DFT results

revPBE+D3 predicts that apatite calcium fluoride phosphate has a theoretical minimum direct band gap of 5.90 eV.

vdW-DF3-opt2 predicts that FeGdO3 (No. 62) (remark: in its own antiferromagnetic order) has a net magnetic moment μ of 0.0 μB/atom. When it is measured, the saturation moment per atom is 0.0098 μB (orthoferrite, in a saturating field, weak ferromagnetic moment of canted antiferromagnet).

AM05 predicts that rutile-type manganese(II) fluoride has a theoretical minimum direct band gap of 2.29 eV. When MnF2 (P42/mnm) is measured, the band gap is 9.0 eV (rutile).

revTPSS gives Cs<sub>2</sub>CuCl<sub>4</sub> (cesium tetrachlorocuprate) (Pnma, #62) a Cu spin magnetic moment m<sub>s</sub> of 0.54 μ_B.

BLYP predicts that spinel zinc ferrite has a unit cell dimension a of 8.582 angstrom. When it is measured, a = 8.442 Å (spinel, powder, fine-grained, crystallites about 60 nm).

r2SCAN predicts that pyrite-type nickel disulfide has a theoretical minimum direct band gap of 0.83 eV.

BEEF-vdW gives alpha-As2Te3 (C2/m) an aggregate shear modulus of 11.7 GPa, an isotropic Young's modulus of 28.4 GPa, an orientation-averaged Poisson's ratio of 0.212, a C11 of 22.2 GPa, a C12 of 5.0 GPa and a C13 of 3.7 GPa.

vdW-DF-cx predicts that β-selenium tetrachloride has an enthalpy of formation of -0.5 eV/atom. As measured, it has a formation enthalpy of -183.3 kJ/mol (298 K).

HSE06+D3 gives Na2ZnSn2S6 (Fdd2) a theoretical minimum direct band gap of 2.94 eV. Measurements on it find a band gap of 2.71 eV (orthorhombic).

r²SCANh predicts that GaP (gallium phosphide) has a V/N of 20 Å³ per atom. Measurements on it find a volume of 20.24 Å³/atom (diffraction).

SCAN predicts that D8m Cr<sub>5</sub>Si<sub>3</sub> has a V/N of 12 Å³ per atom. In the lab, it shows a volume of 12.18 Å³/atom (diffraction).

optB86b-vdW predicts that alpha-bismuth has a V/N of 35 Å³ per atom. In experiments on it, the volume is 35.39 Å³/atom (diffraction).

SCAN gives CsLiSO<sub>4</sub> (cesium lithium sulfate) (Pnma, #62) a theoretical minimum direct band gap of 6.09 eV.

HSE06 gives Ga<sub>4</sub>SnS<sub>7</sub> (Pc, #7) an enthalpy of formation of -0.8 eV/atom.

revTPSS, Reuss's bound, as under hydrostatic pressure gives rhombohedral bismuth telluride (R-3m, #166) a bulk elastic modulus of 22 GPa. Experiment gives it a bulk modulus of 37.4 GPa (at room temperature).

HSE06 gives Eu<sub>3</sub>Fe<sub>5</sub>O<sub>12</sub> garnet an aggregate shear modulus of 77.3 GPa, an isotropic Young's modulus of 200 GPa, an orientation-averaged Poisson's ratio of 0.291, a C11 of 266 GPa, a C12 of 106 GPa and a C13 of 106 GPa. In the lab, it shows a shear modulus of 74.5 GPa (garnet, 298 K, Hill average of single-crystal stiffnesses), a Young's modulus of 192.6 GPa (garnet, 298 K, Hill average of single-crystal stiffnesses), a Poisson's ratio of 0.293 (garnet, 298 K, Hill average of single-crystal stiffnesses), a C11 of 251 GPa (garnet, single crystal, 300 K) and a C12 of 107 GPa (ultrasonic velocities).